Calculated properties

formula & symmetry & case & theory & theoretical bandgap [eV] & measured \\
\hline
Ni2Si & P-62m & - & r2SCAN & 0.00 & Ni2Si (Pnma): band gap = 0 eV (metallic, no gap) \\
diamond (carbon) & - & - & HSE06 & 5.30 & band gap = 5.6 eV (diamond, 0 K) \\
trigonal ZnSnCl6 & P312, no. 149 & start: r²SCAN & GW (G0W0@r²SCAN) & 3.49 & - \\
cubic Ba2BiAlO6 & Fm-3m, no. 225 & - & HSE06 & 1.19 & - \\
tetragonal Ac2RhSiAs & P4/nmm, no. 129 & - & r2SCAN & 0.00 & - \\
Hf3Rh4HgCd & I4mm & - & r²SCAN+rVV10 & 0.00 & - \\
Ge3SiO8 & P3221 & - & HSE06 & 5.85 & - \\
orthorhombic ZnBeSe2 & Pna2_1, no. 33 & - & HSE06 & 3.70 & - \\
α-uranium(VI) oxide & P-3m1, no. 164 & - & HSE06 & 3.05 & UO3 (P-3m1): band gap = 2.26 eV (film, UV-vis spectroscopy) \\
triclinic RbVO2(IO3)2 & P-1, no. 2 & - & DD-r²SCANH with spin-orbit coupling & 5.50 & - \\
rhombohedral BiAlO3 & - & - & HSE06 & 4.10 & - \\
CaIn2S4 & Fd-3m & - & r2SCAN & 2.32 & optical gap = 2.03 eV (powder, direct, hydrothermal microspheres, UV-Vis DRS Tauc plot) \\
orthorhombic Rb2SnCl4 & Fmm2, no. 42 & - & HSE06 & 3.35 & - \\
hexagonal SrBeSi & P6_3/mmc, no. 194 & - & PBE & 0.00 & - \\
orthorhombic BTO & Cmcm, no. 63 & - & HSE06 & 2.98 & BaTiO3 (P4mm): band gap = 3.1 eV (bulk) \\
monoclinic InBS3 & Cc, no. 9 & - & HSE06 & 2.92 & - \\
alpha-lanthanum sesquisulfide & - & - & r2SCAN & 1.35 & La2S3 (phase not stated): band gap = 2.91 eV \\
Mg2HfNb6O11 & P-3m1 & - & HSE06 with spin-orbit coupling & 0.12 & - \\
tetragonal Nb2Se & I4/mmm, no. 139 & - & optB86b-vdW & 0.00 & - \\
monoclinic zinc molybdate & - & - & r2SCAN & 2.53 & band gap = 3.22 eV (wolframite) \\
tetragonal BeInGaTe4 & I-4, no. 82 & - & r²SCAN+rVV10 & 1.32 & - \\
tetragonal Ir5Ga3B2 & P4/mbm, no. 127 & - & r2SCAN & 0.00 & - \\
hexagonal RbBaBiF6 & P-6, no. 174 & - & r2SCAN & 5.41 & - \\
orthorhombic Al4SiO4 & Cmc2_1, no. 36 & - & HSE06 & 3.80 & - \\
triclinic Y2Ti5N8 & P-1, no. 2 & - & r2SCAN & 0.00 & - \\
defect chalcopyrite CdAl2S4 & I-4 & - & HSE06 & 3.94 & band gap = 4.2 eV (tetragonal, approximate) \\
tetragonal Li4OI2 & I4/mmm, no. 139 & - & DD-r²SCANH with spin-orbit coupling & 6.32 & - \\
orthorhombic Ra2Ca2Bi2O & Imm2, no. 44 & - & HSE06 & 0.82 & - \\
trigonal K3BiAs6Se12 & P-3, no. 147 & - & HSE06 & 2.08 & - \\
tetragonal LaY & P4/nmm, no. 129 & - & PBE & 0.00 & LaY (phase not stated): band gap = 0 eV (a metal, no gap) \\
monoclinic Ni4Sb3Te3 & Pm, no. 6 & - & r2SCAN & 0.00 & - \\
K2NiF4 & I4/mmm & - & HSE06 & 6.37 & - \\